Q: What does DFT-r2SCAN give for Cu₂La₅Sb (I4/mcm)?
A: The volume per atom is 29.4 Å3/atom.

Task: estimate the r2SCAN+rVV10 result for C₁₄H₂₆N₂O₈ (C2).
Answer: volume per atom 8.2 Å3/atom

Q: What does DFT-r2SCAN give for Tm2Ni2Al (Immm)?
A: The volume per atom is 17.8 Å3/atom.

Task: estimate the DFT-r2SCAN result for Li₆YB₃O₉ (P2₁/c).
Answer: volume per atom 9.8 Å3/atom
Experiment gives Li6YB3O9 (P21/c) a volume of 9.85 Å³/atom (diffraction).

Task: estimate the DFT-r2SCAN result for AuZr₂ (C2/m).
Answer: volume per atom 21.0 Å3/atom
Experiment gives AuZr2 (I4/mmm) a volume of 20.52 Å³/atom (diffraction).

Q: What does r2SCAN+rVV10 give for Bi₂Mg₂La (Cmcm)?
A: The volume per atom is 28.3 Å3/atom.

Task: estimate the r2SCAN+rVV10 result for KBaAsS3 (P21/c).
Answer: volume per atom 27.9 Å3/atom

Task: estimate the r2SCAN+rVV10 result for NbTi₃S₈ (R3̄m).
Answer: volume per atom 19.8 Å3/atom